Simulation summary

At the PET-OMAD-S (machine-learned potential) level, Ge$_{9}$Sn [I$\bar{4}$, No. 82] shows an E$_{form}$ of 0.02 eV atom⁻¹. According to DFT-PBEsol, U3O8 [Cmmm] (started as C222) (remark: doubtful) has a calculated band-gap energy of 0.00 eV. Measurements on U3O8 (Amm2) find a band gap of 1.89 eV (film, UV-vis spectroscopy). According to rSCAN, InNi$_{2}$ [Fd$\bar{3}$m, No. 227] (remark: doubtful: it includes the strain energy of another functional's geometry) has an E$_{form}$ of -0.02 eV atom⁻¹. According to DFT-HSE06, zircon-type YbAsO$_{4}$ (+3% uniaxial strain parallel to [001]) (remark: 4f levels left out) has a calculated direct band gap of 5.807 eV, an E$_{strained}$ − E$_{unstrained}$ of 9.120 meV per atom and a uniaxial normal stress (compression negative) of 7.611 GPa. At the r2SCAN+D3(BJ) level, Bi$_{3}$Cu$_{4}$Rb [P4/mmm, No. 123] (remark: doubtful: it includes the strain energy of another functional's geometry) shows an E$_{form}$ of 0.09 eV atom⁻¹. At the DFT-PBEsol level, CuAlTiSe4 [I-4] shows a B$_{0}$ of 35 GPa. According to LDA (VWN), PbLi$_{8}$ [I4/mmm, No. 139] has a calculated band-gap energy of 0.00 eV. According to SevenNet-0 (machine-learned potential), ZnHgCd$_{2}$S$_{4}$ [P1, No. 1] has a B$_{0}$ of 54 GPa. At the DFT-HSE06 level, SrMgCr2O8 [I-4m2] shows a calculated band-gap energy of 3.85 eV. According to LAK, HgAg$_{2}$Yb$_{3}$Ge$_{3}$ [Imm2, No. 44] (remark: doubtful: it includes the strain energy of another functional's geometry) has a ΔE vs. Amm2 order of -0.157 meV per atom. According to DFT-PBEsol, NbAu$_{3}$Te$_{4}$ [P$\bar{4}$2m, No. 111] has an E$_{form}$ of -0.04 eV atom⁻¹. At the DD-PBE0 level, AlSr$_{2}$BaO$_{4}$F [I4/mcm, No. 140] ((110) plane strained biaxially by -2.4%, remaining dimensions unchanged) shows a calculated direct band gap of 7.515 eV. According to DFT-r2SCAN, Ag$_{2}$MgBaAs$_{2}$O$_{8}$ [P$\bar{3}$, No. 147] has a conduction-band effective mass of 0.36 m_e. At the rev-vdW-DF2 level, LiO2Br [P42/ncm] (on the lattice of LiO2Cl) shows a calculated band-gap energy of 1.08 eV. According to r2SCAN+D3(BJ), P$_{2}$TeO$_{8}$ [C2/m, No. 12] has a conduction-band effective mass of 1.40 m_e. According to MACE-MPA-0 (machine-learned potential), Zn$_{2}$Co$_{5}$Fe [I4/mmm, No. 139] has an E$_{form}$ of 0.00 eV atom⁻¹. According to DFT-r2SCAN, AuIr$_{2}$Zr [P4/mmm, No. 123] (uniaxial strain ∥ [001]: +2%, transverse dimensions constant) has a nearest-neighbor distance averaged over all atoms of 2.843 Å, a min. Ir–1NN distance of 2.843 Å and a longest center-to-vertex distance in the Ir coordination polyhedron of 2.895 Å. According to DFT-PBEsol, hcp Ru (uniaxial strain ∥ [11$\bar{2}$0]: +1.5%, transverse dimensions constant) has a density of states within about 0.2 eV of the Fermi energy of 0.805 states/eV per atom, a mean carrier speed at the Fermi energy of 6.474 10⁵ m/s, an E$_{strained}$ − E$_{unstrained}$ of 5.437 meV per atom and a uniaxial normal stress (compression negative) of 8.909 GPa. At the DFT-r2SCAN level, SnHg$_{4}$Se$_{2}$Te$_{3}$ [R3m, No. 160] shows a density of states within about 0.2 eV of the Fermi energy of 0.267 states/eV per atom. According to DFT-HSE06, Al$_{2}$Co$_{3}$Pt$_{3}$ [Pmmm, No. 47] has a magnetic moment of 0.69 Bohr magnetons per atom. At the DFT-r2SCAN level, Ni6Ga2Al [C2/m] shows a volume per atom of 11.4 Å³/atom. According to DFT-PBEsol, TiCo5As [P4/mmm] has a magnetic moment of 0.44 Bohr magnetons per atom. At the DFT-PBEsol level, SnLu$_{4}$Te$_{4}$ [C2/m, No. 12] shows a volume per atom of 29.6 Å³/atom. According to SCAN, In$_{4}$NPSb$_{2}$ [R3m, No. 160] (+3% biaxial strain parallel to (0001)) has a density of states within about 0.2 eV of the Fermi energy of 0.122 states/eV per atom. According to PET-MAD-S 1.6 (machine-learned potential), Al$_{2}$In$_{2}$SbAs$_{3}$ [Cmmm, No. 65] (remark: without LO-TO splitting) has a highest Γ-point phonon frequency of 258 cm^-1. According to DFT-r2SCAN, Ga$_{4}$NAs$_{2}$Bi [R3m, No. 160] has a density of states within about 0.2 eV of the Fermi energy of 0.153 states/eV per atom. At the OFR2 level, CeAu2Ga2 [I4/mmm, tetragonal] (with the lattice vectors of CeAu2Si2) (remark: doubtful) shows a density of states within about 0.2 eV of the Fermi energy of 0.978 states/eV per atom and a maximum local spin moment of 0.771 μB. At the PBEsol+D3(BJ) level, Tl$_{3}$ZnAsSe$_{4}$ [P1, No. 1] (-0.5% biaxial strain parallel to (001)) shows a calculated band-gap energy of 0.16 eV. At the RPA@r2SCAN level, Al$_{3}$NiW$_{2}$ [R$\bar{3}$m, No. 166] shows an E$_{form}$ of -0.23 eV atom⁻¹. At the DFT (LDA) level, CaZnSi [P63/mmc] (-2.25% biaxial strain in the (0001) plane) shows a density of states within about 0.2 eV of the Fermi energy of 0.317 states/eV per atom. At the SCAN level, wolframite-type TaScO$_{4}$ (+2.4% uniaxial strain parallel to [010]) shows a conduction-band effective mass of 2.09 m_e. At the rev-vdW-DF2 level, LaFAt$_{2}$ [R3m, No. 160] shows a volume per atom of 32.7 Å³/atom.